DFT-HSE06 gives rhombohedral Al4C3 [R-3m] a volume of 11.4 Å³ per atom. In experiments on Al4C3 (R-3m), the volume is 11.42 Å³/atom (diffraction).

r2SCAN+rVV10 predicts that Hf6PtC4 [Cmcm] has a volume of 14.5 Å³ per atom.

DFT-r2SCAN predicts that HfNbSn [Cmce] has a volume of 20.9 Å³ per atom.

DFT-r2SCAN predicts that Hf3Ir2Y [Pmc21] has a volume of 20.9 Å³ per atom.

DFT-r2SCAN gives YAlTeO6 [P312] a volume of 11.9 Å³ per atom.

r2SCAN+D4 predicts that NbTe5 [Cmcm] has a volume of 32.7 Å³ per atom.

r2SCAN+rVV10 gives As2CaRh [Pnma] a volume of 19.9 Å³ per atom.

r2SCAN+U predicts that BaFeKNa2O18Si4Ti3 [P1] has a volume of 12.7 Å³ per atom.

HSEsol gives O3Rb4Sn [Pbca] a volume of 23.8 Å³ per atom.

DFT-r2SCAN predicts that BaLaMgO6Ru [Cm] has a volume of 12.7 Å³ per atom.

DFT-r2SCAN gives Ag6Au3In [P21/m] a volume of 17.8 Å³ per atom.

DFT-r2SCAN predicts that NdZrH4 [I41/amd] has a volume of 11.2 Å³ per atom.